First-principles data

Calculations on cubic perovskite YAlO3 (space group Pm-3m) with PBE yield a theoretical band gap of 2.86 eV.

With r2SCAN+D3(BJ)-ATM, we obtain for rock-salt MgSe (space group Fm-3m) (remark: without LO-TO splitting) a highest zone-center phonon of 192 cm-1.

When PbTe (Fm-3m) is measured, the volume is 33.73 Å³/atom (diffraction). With revTPSS, we obtain for rock-salt lead monotelluride (space group Fm-3m, No. 225) a volume of 34.2 Å³/atom.

Calculations on Mn3Cs5O6 (space group I-42d, No. 122) with PBE+U yield a largest spin moment on one atom of 4.430 μB.